Calculated properties

trigonal InAl5N6 (P3m1, No. 156), at 15 GPa | HSE06@PBE | calculated lowest direct bandgap: 2.778 eV
YHg (Pm-3m) | DFT (PBE) | stiffness matrix element C44: 35.96 GPa | ν_VRH: 0.315 | longitudinal sound velocity vl (polycrystalline): 3.307 km/s | transverse wave speed cT in a polycrystalline solid: 1.719 km/s | elastic-constant Debye temperature TD: 193.3 K
trigonal Sb2TeSe (P3m1, No. 156) | MACE-MPA-0 (machine-learned potential) (remark: doubtful: it includes the strain energy of another functional's geometry) | E_f: -0.15 eV/atom
rhombohedral Ge5Si9 (R3m, No. 160) | DFT (PBEsol) | shear modulus (VRH average): 58.10 GPa | E_Hill: 141.9 GPa | stiffness matrix element C11: 170.3 GPa | stiffness matrix element C12: 47.28 GPa | stiffness matrix element C13: 37.48 GPa
CuPbP2 (I-42d) | PET-OMat-S (machine-learned potential) | stiffness matrix element C44: 27.77 GPa
GeSb2S4, 2D sheet, -0.5% biaxial strain in its plane | PBE0@PBE | calculated lowest direct bandgap: 1.345 eV
hcp Ag (P63/mmc) | SCAN | mean atomic volume: 17.1 Å³ per atom [experiment: volume 17.81 Å³/atom (diffraction)]
orthorhombic KBiHf2O6 (Pmm2, No. 25), at 2.5 GPa | DFT (PBEsol) | a-axis lattice constant: 4.060 Å | lattice parameter b: 8.249 Å | unit-cell parameter c: 4.136 Å | density: 8.406 g/cm^3 | mean distance to the closest neighbouring atom: 2.135 Å | shortest bond length from K to its first coordination sphere: 2.836 Å
triclinic NaH2Sb3O9 (P-1, No. 2) | r2SCAN meta-GGA (remark: doubtful) | E_f: -1.39 eV/atom
hexagonal Nb4C3Hf (P63/mmc, No. 194), +3% biaxial strain in the (0001) plane | DFT (PBEsol) | a-axis lattice constant: 3.216 Å | unit-cell parameter c: 24.89 Å | density: 8.728 g/cm^3 | mean distance to the closest neighbouring atom: 2.328 Å | shortest bond length from Nb to its first coordination sphere: 2.184 Å | longest Nb bond length in the first coordination shell: 2.262 Å
Ge3S2Se (P-3m1) | MACE-MPA-0 (machine-learned potential) (remark: without LO-TO splitting) | highest phonon wavenumber at q = 0 (without LO–TO splitting): 235 cm-1
trigonal MgCd2Zn5Te8 (P3m1, No. 156) | DFT (PBE) | E_f: -0.50 eV/atom